{"compound": "Cd3SSeTe", "space_group": "P3m1", "system": "P atom occupying a Te lattice site, substitution level 1/4", "method": "DFT-PBEsol", "remark": "doubtful: the moment doesn't fit the electron count, so bands are partly filled on this k-mesh", "net spin moment of the cell [μB]": 0.555, "largest spin moment on one atom [μB]": 0.085}
{"compound": "magnesium germanium nitride", "space_group": "R-3m", "system": "neutral Mg vacancy, periodic cell with 28 atoms", "method": "DFT-PBEsol", "mean outward shift of the defect site's first shell of neighbours [Å]": 0.069, "largest shift of a host atom [Å]": 0.069}
{"compound": "MoSeTe", "space_group": "P-3m1", "system": "2D sheet, number of layers: 1", "method": "HSE06@PBE", "remark": "doubtful", "ionization energy [eV]": 4.88}
{"compound": "gallium phosphide(110) surface", "system": "9.7 Å slab", "method": "GLLB-SC", "computed band gap [eV]": 1.96, "measured": "bulk GaP (zincblende, F-43m): band gap = 2.3 eV (300 K)"}
{"compound": "Sr2ZnWO6", "space_group": "P21/c", "system": "(010) surface, 5.6 Å film", "method": "DFT-r2SCAN", "electron affinity [eV]": 1.94}
{"compound": "Hf4C3N", "space_group": "Pm-3m", "method": "DFT (LDA)", "lattice constant a [Å]": 4.551}
{"compound": "Mn5O8", "space_group": "C2/m", "method": "DFT-PBE", "lattice constant a [Å]": 9.836, "lattice constant b [Å]": 5.731, "lattice constant c [Å]": 4.920, "measured": "a = 10.325 Å (9 K, neutron powder diffraction, on the paper's own axes)"}
{"compound": "ruthenium(10-10) surface", "system": "9.3 Å slab", "method": "LDA (VWN)", "computed band gap [eV]": 0.00, "measured": "bulk Ru (P63/mmc): band gap = 0 eV (a metal, no gap)"}
{"compound": "Mn2CaSb2", "space_group": "P-3m1", "system": "neutral Sb vacancy, -2.4% biaxial strain in the (0001) plane of the ordered structure, 30-atom supercell", "method": "DFT (LDA)", "net spin moment of the cell [μB]": 0.552, "largest spin moment on one atom [μB]": 3.923}
{"compound": "PdTiSi2(010) surface", "space_group": "Pmc2_1", "system": "4.8 Å slab", "method": "PET-OMat-S (machine-learned potential)", "surface energy [J/m2]": 1.28}
{"compound": "ferroelectric lithium tantalate(11-20) surface", "system": "5.1 Å slab", "method": "PW91", "remark": "doubtful: it includes the strain energy of another functional's geometry", "surface energy [J/m2]": 1.04}
{"compound": "rock salt tin(II) telluride(001) surface", "space_group": "Fm-3m", "system": "6.3 Å slab", "method": "rSCAN", "ionization energy [eV]": 3.90}
{"compound": "W", "space_group": "Im-3m", "system": "Nb substituting for W, 12.5% Nb", "method": "DFT-PBE", "density of states within about 0.4 eV of the Fermi level [states/eV per atom]": 0.429}
{"compound": "MoW3O12", "space_group": "P4mm", "method": "DFT-PBEsol", "computed gap between filled and empty levels [eV]": 0.115}
{"compound": "Al4WTi(010) surface", "space_group": "Amm2", "system": "7.6 Å slab", "method": "DFT-PBEsol", "work function [eV]": 4.40}
{"compound": "Ga2ZnLi3Na3", "space_group": "Cm", "method": "DFT-PBEsol", "mean distance from Na to its 10 nearest neighbours [Å]": 3.181, "mean distance from Li to its 10 nearest neighbours [Å]": 3.133}
{"compound": "AlGaAsSb", "space_group": "R3m", "system": "neutral Ga-on-Sb antisite, pure-element reservoirs, 28-atom supercell", "method": "PET-OMat-S (machine-learned potential)", "formation energy [eV]": 1.56}
{"compound": "Hf3CN2", "space_group": "I4/mmm", "method": "DFT-r2SCAN", "formation energy [eV/atom]": -1.69}
{"compound": "SnZrHf2O8", "space_group": "I-42m", "method": "DFT-PBEsol", "volume [Å³/atom]": 11.1}
{"compound": "Y2Sc3N5", "system": "(100) film, about 10 Å thick ({211} on the underlying cubic axes)", "method": "DFT-PBEsol", "ionization energy [eV]": 3.11}
{"compound": "CuCo", "space_group": "P4/mmm", "method": "DFT (LDA)", "net magnetic moment [μB/atom]": 0.79}
{"compound": "L11 CuNi", "method": "DFT-PBEsol", "mean Fermi velocity [10⁵ m/s]": 3.482}
{"compound": "InNb3", "space_group": "Pm-3n", "system": "Zn atom occupying an In lattice site, substitution level 1/8", "method": "DFT-PBEsol", "lattice constant a [Å]": 5.239, "mean distance from the doped site to its 12 nearest neighbours [Å]": 2.866, "change in volume per atom [%]": -0.999}
{"compound": "AgSi4(100) surface", "space_group": "Fmmm", "system": "9.8 Å slab", "method": "MACE-MPA-0 (machine-learned potential)", "surface energy [J/m2]": 0.32}
{"compound": "dizirconium silicide(101) surface", "space_group": "I4/mcm", "system": "10.3 Å slab", "method": "DFT-PBEsol", "mean distance to the nearest neighbour [Å]": 2.713, "distance between the film's outermost nuclei [Å]": 8.687, "shortest distance between two atoms [Å]": 2.601}
{"compound": "stishovite (silica)", "system": "(100) surface, 10.5 Å slab", "method": "DFT-PBEsol", "surface energy [J/m2]": 1.29, "measured": "SiO2 (phase not stated): mean surface energy = 0.307 J/m² (silica)"}
{"compound": "Al3Ag(010) surface", "space_group": "P2/c", "system": "11.5 Å slab", "method": "DFT-r2SCAN", "density of states within about 0.2 eV of the Fermi level [states/eV per atom]": 0.342}
{"compound": "praseodymium(0001) surface", "space_group": "P6_3/mmc", "system": "5.6 Å slab", "method": "DFT-PBEsol", "net magnetic moment [μB/atom]": 2.56}
{"compound": "IrRu2(0001) surface", "space_group": "P-3m1", "system": "19.7 Å slab", "method": "DFT-PBEsol", "density of states within about 0.2 eV of the Fermi level [states/eV per atom]": 1.105}
{"compound": "GaScO3", "space_group": "R3c", "method": "revPBE", "computed band gap [eV]": 3.70}
{"compound": "VTaSi4", "space_group": "F222", "method": "DFT-PBEsol", "density of states within about 0.4 eV of the Fermi level [states/eV per atom]": 0.401}
{"compound": "AlInO3(001) surface", "space_group": "C2/m", "system": "17.6 Å slab", "method": "DFT-PBE", "mean distance to the nearest neighbour [Å]": 1.855, "distance between the film's outermost nuclei [Å]": 16.51, "shortest distance between two atoms [Å]": 1.758}